We ran revPBE+D3 on tetragonal NdB4 (P4/mbm) and found that its volume per atom is 10.5 Å3/atom. As measured, it has a volume of 10.56 Å³/atom (diffraction). When orthorhombic Sn4Ba8S15 (Pca2_1) is calculated with GGA-PBEsol, the volume per atom is 28.0 Å3/atom. When Al2ZnO4 spinel is calculated with r2SCAN, at 300 K with vibrations, the volume per atom is 9.5 Å3/atom. Experimentally, it has a volume of 9.44 Å³/atom (diffraction). When hexagonal ThSi2 (P6/mmm) is calculated with MACE-MPA-0 (a learned potential that was trained on PBE), at its own relaxed structure and not DFT's, the volume per atom is 20.4 Å3/atom. Experimentally, it has a volume of 19.35 Å³/atom (diffraction). We ran MS2 on cubic Bi12SiO20 (I23) and found that its volume per atom is 15.5 Å3/atom. Experiment gives it a volume of 15.63 Å³/atom (diffraction). We ran optB86b-vdW on monoclinic Pb7O7BBr3 (C2/c) and found that its volume per atom is 21.4 Å3/atom. As measured, it has a volume of 21.17 Å³/atom (293 K, diffraction). We ran HSE06 hybrid DFT on tetragonal AlNaGe (P4/nmm) and found that its volume per atom is 21.3 Å3/atom. In the lab, AlNaGe (P4/nmm) shows a volume of 21.46 Å³/atom (diffraction). When orthorhombic Ni12LaB6 (Cmc2_1) is calculated with GGA-PBE, the volume per atom is 10.4 Å3/atom. In experiments on it, the volume is 10.37 Å³/atom (diffraction). When Nb2CAs MAX phase is calculated with MS2, the volume per atom is 14.2 Å3/atom. We ran DFT-LDA on thortveitite-type Mn2P2O7 (C2/m) and found that its volume per atom is 10.9 Å3/atom. As measured, it has a volume of 11.45 Å³/atom (diffraction). We ran PBE0 on cubic double perovskite TaYBa2O6 and found that its volume per atom is 15.0 Å3/atom. When Ga2SnGeS6 (Fdd2) is calculated with SCAN, the volume per atom is 24.3 Å3/atom. Measurements on it find a volume of 23.79 Å³/atom (298 K, diffraction). We ran r2SCAN+D4 on hcp Ho and found that its volume per atom is 31.4 Å3/atom. Measurements on it find a volume of 31.12 Å³/atom (diffraction). When monoclinic LiH3Se2O6 (Pc) is calculated with GGA-PBEsol, the volume per atom is 10.6 Å3/atom. Experiment gives it a volume of 10.77 Å³/atom (diffraction). When orthorhombic FeKO2 (Pbca) is calculated with GGA-PBE, the volume per atom is 16.0 Å3/atom. When it is measured, the volume is 15.55 Å³/atom (diffraction). We ran HSE06+D3 on rock-salt YbS (Fm-3m) and found that its volume per atom is 21.9 Å3/atom. Experimentally, it has a volume of 22.87 Å³/atom (diffraction). When orthorhombic Gd2Ba3P4S16 (Pbcn) is calculated with rev-vdW-DF2, the volume per atom is 24.8 Å3/atom. When it is measured, the volume is 24.87 Å³/atom (293 K, diffraction). When orthorhombic IrS2 (Pnma) is calculated with SCAN, the volume per atom is 16.6 Å3/atom. In the lab, it shows a volume of 16.54 Å³/atom (diffraction). When L12 AuCu3 (Pm-3m) is calculated with r2SCAN meta-GGA, the volume per atom is 13.0 Å3/atom. Experimentally, it has a volume of 13.08 Å³/atom (diffraction). We ran HSE06+D3 on jalpaite CuAg3S2 and found that its volume per atom is 17.0 Å3/atom. Experiment gives it a volume of 18.41 Å³/atom (diffraction). When 1T-VCl2 is calculated with PBE+U, the volume per atom is 26.2 Å3/atom. When tetragonal TbB4 (P4/mbm) is calculated with optB86b-vdW, the volume per atom is 10.1 Å3/atom. Experiment gives TbB4 (P4/mbm) a volume of 10.22 Å³/atom (diffraction). We ran r2SCAN meta-GGA on monoclinic Li2CO3 and found that its volume per atom is 9.7 Å3/atom. In experiments on it, the volume is 9.74 Å³/atom (diffraction). When rhombohedral CsGeCl3 is calculated with GGA-PBEsol, the volume per atom is 30.4 Å3/atom. When Bi2ZnB2O7 (Pba2) is calculated with HSE06+D3, the volume per atom is 11.9 Å3/atom. Experiment gives it a volume of 12.13 Å³/atom (293 K, diffraction). We ran BLYP on zinc-blende InAs (F-43m) and found that its volume per atom is 31.5 Å3/atom. Measurements on InAs (F-43m) find a volume of 27.79 Å³/atom (diffraction). When B2 GaNi (Pm-3m) is calculated with GGA-PBE, the volume per atom is 12.4 Å3/atom. In experiments on GaNi (Pm-3m), the volume is 12.02 Å³/atom (diffraction). When Fe2Ge3 (P-4c2) is calculated with r2SCANh, the volume per atom is 14.4 Å3/atom. We ran B3LYP on tetragonal WEuO4 (I4_1/a) and found that its volume per atom is 15.3 Å3/atom. We ran revPBE on EuTiO3 (Pm-3m) and found that its volume per atom is 12.3 Å3/atom. In the lab, it shows a volume of 11.91 Å³/atom (diffraction). We ran LAK on monoclinic AlI3 (P2_1/c) and found that its volume per atom is 43.5 Å3/atom. In the lab, AlI3 (P21/c) shows a volume of 41.17 Å³/atom (diffraction). We ran revPBE on D019 Al3La and found that its volume per atom is 22.8 Å3/atom.